DFT results

reedmergnerite (NaSi3BO8) by r²SCAN0 => C33 122 GPa, C44 62.6 GPa, C66 41.3 GPa
C-type dysprosia by SCAN => average volume per atom 14.7 Å^3/atom; vs expt.: volume = 15.01 Å³/atom (diffraction)